At the DFT (r2SCAN) level, ZnInGaTe<sub>4</sub> (space group I-4) shows a mean atomic volume of 32.4 Å3/atom. At the an optimally tuned hybrid (PBE-based) level, sulvanite-type Cu3TaS4 (space group P-43m) shows an optimally tuned α<sub>SR</sub> of 23.2 % and a position variance ⟨r²⟩ − ⟨r⟩² of the tuning Wannier function of 0.64 Å². According to DFT (r2SCAN), Ba2CaWO6 (space group I4/m) has a mean atomic volume of 14.8 Å3/atom. As measured, it has a volume of 14.76 Å³/atom (diffraction). According to DFT (r2SCAN), PuFeAl (space group C2/m) has a total magnetic moment per atom of 1.15 Bohr magnetons per atom. At the r2SCAN+rVV10 level, SrPd<sub>2</sub>Bi<sub>2</sub> (space group P2<sub>1</sub>/m) shows a volumetric mass density of 9.50 g cm⁻³, an energy relative to competing phases of -15 meV per atom, an atomization energy per atom of 3.82 eV per atom and a total DOS at the Fermi energy of 0.41 per eV per atom. According to r2SCAN with the gap of HSE06, with independent particles, Ca<sub>3</sub>UN<sub>4</sub> (space group I4/mmm) has an optical constant k of the film at 532 nm of 0.00 and a Re(ñ) of the film at 532 nm of 2.73. At the DFT (r2SCAN) level, wolframite-type gallium tantalate (space group P2/c) shows a shear modulus G of 95 GPa and a Young's modulus of 250 GPa. At the DFT (r2SCAN) level, barium zinc niobate (space group P-3m1) shows a high-frequency dielectric constant of 4.72, a minimum optical phonon frequency at q = 0 of 96 cm-1, a maximum zone-center phonon frequency with LO-TO splitting of 787 cm-1, a lowest IR-active phonon frequency of 96 cm-1 and a birefringence in the static limit of 1.74. At the DFT (r2SCAN) level, Mg<sub>3</sub>Ga (space group Pm-3m) shows a total magnetic moment per atom of 0.00 Bohr magnetons per atom. At the r2SCAN, from the optical spectrum level, Ru3Sn7 (space group Im-3m) shows a Drude plasma energy ħω_p of 2.79 eV. At the r2SCAN+rVV10 level, the kesterite Cu<sub>2</sub>ZnGeTe<sub>4</sub> (123) surface shows a surface energy of 0.57 J/m². At the r2SCANh level, B-Nb2O5 (space group C2/c) shows a calculated direct gap E<sub>g</sub>^dir of 4.06 eV, a calculated band gap with SOC of 3.92 eV, a volumetric mass density of 5.27 g cm⁻³ and an energy relative to competing phases of -78 meV per atom. As measured, Nb2O5 (C2/c) has a density of 5.29 g/cm³ (B, X-ray). As measured, Nb2O5 (orthorhombic, Pbam) has a band gap of 3.5 eV. As measured, Nb2O5 (phase not stated) has a band gap of 3.4 eV (n-type). At the phonons alone in r2SCAN, at 300 K level, cubic perovskite BaNbO<sub>3</sub> (space group Pm-3m) shows a r2SCAN electron mean free path at 300 K, including any spin-orbit correction of 16.0 nm and a phonon-limited electrical resistivity at 300 K of 9.94 uOhm cm. According to hybrid DFT (HSE06), Br6 Gd1 K1 Na2 (space group R3, no. 146) has a calculated direct gap E<sub>g</sub>^dir of 5.55 eV and a calculated band gap with SOC of 5.24 eV. At the DFT (r2SCAN) level, MnCoAl<sub>2</sub> (space group I4/mmm) shows a volumetric mass density of 5.56 g cm⁻³, an energy relative to competing phases of 80 meV per atom, an atomization energy per atom of 4.14 eV per atom and a total DOS at the Fermi energy of 0.40 per eV per atom. At the DFT (r2SCAN) level, NbPtSi (space group Pnma) shows a shear modulus G of 91 GPa and a Young's modulus of 241 GPa. According to r2SCAN's bands fitted to HSE06's (with spin-orbit coupling), RbIn<sub>5</sub>S<sub>8</sub> (space group C2/m) has an E<sub>CBM</sub> − E<sub>VBM</sub> of the bands used (HSE06+SOC) of 2.39 eV. According to DFT (r2SCAN), PbIn<sub>2</sub>O<sub>5</sub> (space group Cmcm) has a volumetric mass density of 7.18 g cm⁻³, an energy relative to competing phases of 43 meV per atom and an atomization energy per atom of 4.20 eV per atom. At the AMSET without the carriers' screening of phonons (r2SCAN's bands fitted to HSE06's, with spin-orbit coupling) level, silver gallium telluride (space group I-42d) (temperature: 300, bands: hse06, carriers: electrons, doping: 19) shows a Seebeck coefficient calculated with AMSET at 300 K and an electron concentration of 10¹⁹ cm⁻³ of -76 μV K⁻¹, an n-type PF_max at 300 K calculated with AMSET of 5.8 μW/(cm K²), a peak n-type thermoelectric power factor S²σ at 300 K along the most favorable axis, from AMSET of 5.9 μW/(cm K²), an n-type power factor anisotropy at 300 K (AMSET, best-axis peak over worst-axis value at the same doping) of 1.0 and a peak n-type ZT at 300 K with an assumed lattice thermal conductivity of 0.15. According to DFT (r2SCAN), Sc<sub>4</sub>Co<sub>3</sub>Al<sub>16</sub> (space group P4/mmm) has a largest atom-resolved magnetic moment of 0.91 Bohr magnetons, a μ<sub>0M</sub> of 0.04 T, a magnitude of the spin polarization at the Fermi level of 1 % and a min(E<sub>non</sub>-FM) − E<sub>FM</sub> of 8 meV per magnetic atom. At the DFT (r2SCAN) level, LiMn(PO4)(OH) (space group P-1) shows a mean atomic volume of 9.6 Å3/atom. At the hybrid DFT (HSE06) level, Mg<sub>2</sub>HgZn<sub>2</sub>Se<sub>5</sub> (space group I-4m2) (temperature: 300) shows a component of the lattice thermal conductivity tensor along c at 300 K (DFT-HSE06, BTE) of 1.30 W/m·K. At the Boltzmann equation in r2SCAN+rVV10 level, Ag<sub>2</sub>In<sub>2</sub>Te<sub>3</sub>Se (space group C2) shows a fractional contribution of intermode tunnelling to κ<sub>ph</sub> at T = 300 K from the phonon Boltzmann equation in r2SCAN of 8.73 %, an anisotropy factor κ<sub>lat</sub>(max)/κ<sub>lat</sub>(min) at T = 300 K from the BTE with the r2SCAN meta-GGA of 1.09, a smallest eigenvalue of the κ<sub>L</sub> tensor at 300 K (r2SCAN-BTE) of 1.05 W/m·K, an average frequency-normalised phonon linewidth at 300 K (Boltzmann transport, r2SCAN) of 6.01 % and an average κ<sub>L</sub> at 300 K (BTE, r2SCAN) of 1.08 W/m·K. At the DFT (PBEsol) level, the Ti<sub>4</sub>SiN<sub>2</sub> (023) surface (space group Cmcm) shows a surface energy of 2.29 J/m². According to r2SCAN+U, BaLaSmCuO5 (space group Cmmm) has a heat of formation of -2.97 eV per atom. At the r2SCAN+DMFT at 600 K with a fixed double counting level, Hf2Fe3Al (space group R-3m) shows a light transmittance τ<sub>v</sub> (metal film, thickness 10 nm, DMFT) of 18 %, a paramagnetic gap from the DMFT optics calculation of 0.0 eV, a DMFT optical spectral weight below 0.5 eV relative to band theory of 83 %, a DMFT absorption coefficient at 5000 nm of 29.1 per μm, a 5000 nm optical reflectivity within DMFT of 84 % and a share of incident solar energy absorbed by a flat surface in DMFT of 36.4 %. At the r2SCAN, for the best-conducting or the mean polarisation level, W<sub>4</sub>Mo (space group I4/m) (remark: above a zero of ε1 at 1.47 eV that is too damped to count) shows an energy of the first plasmon for the polarisation of highest conductivity or averaged over polarisations of 10.47 eV. According to DFT (r2SCAN), CsGdSiS<sub>4</sub> (space group P2<sub>1</sub>2<sub>1</sub>2<sub>1</sub>) has a volumetric mass density of 3.84 g cm⁻³, an energy relative to competing phases of -50 meV per atom and an atomization energy per atom of 4.69 eV per atom. When CsGdSiS4 (orthorhombic) is measured, the density is 3.922 g/cm³ (X-ray density). According to isotropic Eliashberg theory in r2SCAN, ScHfGe<sub>4</sub> (space group Amm2) has an isotropic Eliashberg T<sub>c</sub> (r2SCAN) of 0.0 K. At the r2SCAN+rVV10 level, palladium diselenide (space group C2/c) shows a volumetric mass density of 7.17 g cm⁻³, an energy relative to competing phases of -47 meV per atom, an atomization energy per atom of 3.61 eV per atom and a total DOS at the Fermi energy of 0.04 per eV per atom. As measured, PdSe2 (distorted pyrite-type orthorhombic, Pbca) has a density of 6.77 g/cm³. At the DFT (r2SCAN) level, ScAl<sub>2</sub>B<sub>6</sub> (space group P6/mmm) shows a mean atomic volume of 8.9 Å3/atom. At the a fit to the RPA's screening (on r2SCAN's bands) level, Ca4Al2Si2O11 (space group Cc) shows a range-separation parameter μ of 1.47 Å⁻¹.